Simulation summary

Na4AuHCl2 (space group P2/m, #10) by r2SCAN+D3(BJ)-ATM (remark: without LO-TO splitting) => highest-frequency Γ mode without LO–TO splitting 532 cm⁻¹
CdZn3S3Te (space group Cm, #8) by WC => formation energy from the elements -0.57 eV atom⁻¹
SrCa3SiGeO8 (space group C2, #5) by rigid-ion Morse (force field) => mean atomic volume 14.4 Å3/atom
BeZn4S4Te (space group R3m, #160) by GW (G0W0 from r2SCAN) => computed energy band gap 1.64 eV
SiS (space group Cmc2_1, #36), +1% biaxial strain in the (010) plane by HSE06+D3(BJ) => mean atomic volume 21.6 Å3/atom
K2Mg2PBi (space group P4mm, #99) by B3PW91 => computed direct gap Eg,dir 1.806 eV
Y4MnFeZn2C2 (space group I4/mmm, #139) by DFT-r2SCAN (remark: doubtful) => K0 110 GPa
YFeB2O6 (space group R-3, #148) by r2SCAN+rVV10 (remark: not the ground state) => net spin moment 0.50 μ_B/atom
SrO (space group P6_3/mmc, #194), started as P63/mmc by PET-OMAD-S (machine-learned potential) => Voigt–Reuss–Hill shear modulus 24.61 GPa, polycrystalline Young's modulus (Hill) 66.47 GPa, energy relative to the rock-salt phase 69.53 meV/atom, νH 0.350 [experimental value: SrO (Fm-3m): shear modulus = 58.7 GPa; SrO (cubic, Fm-3m): Young's modulus = 143 GPa (293 K, polycrystal average from single-crystal data), Poisson's ratio = 0.21 (polycrystal, 293 K)]
ordered MgSe0.4Te0.6 (space group I-4m2, #119), +1.6% uniaxial strain along [001], other dimensions held by DFT-PBEsol => softest optical mode frequency at q = 0 (negative if unstable) 38.34 cm⁻¹, ε∞ (isotropic average) 5.357, long-wavelength refractive index n∞ averaged over polarisation directions 2.314, refractive index difference ne − no 0.007
SrCr2C2 (space group I4/mmm, #139), -0.5% biaxial strain in the (001) plane by r2SCAN+rVV10 => density of states N(E) averaged over approximately EF ± 0.2 eV 0.548 states/eV per atom, near-EF spin polarization 31.16 %, largest local magnetic moment (spin contribution) 1.711 μB
ordered Ba0.75Ca0.25Te (space group Cmmm, #65) by DFT-PBEsol => K0 34 GPa
InFeB2O6 (space group R-3, #148), -2% uniaxial strain along [11-20] by TASK (remark: not the ground state) => largest local magnetic moment (spin contribution) 4.316 μB
Mo2C (space group R-3m, #166) by PBEsol+DMFT => maximum PM-phase persistent d-shell moment 0.083 μB, largest instantaneous d-shell magnetic moment 1.746 μB, mass enhancement m*/m 1.096
TaWV2C4 (space group P2/m, #10) by DFT-HSE06 => mean atomic volume 9.7 Å3/atom
CsAlTe2 (space group C2/c) by r2SCAN+rVV10 => mean atomic volume 40.0 Å3/atom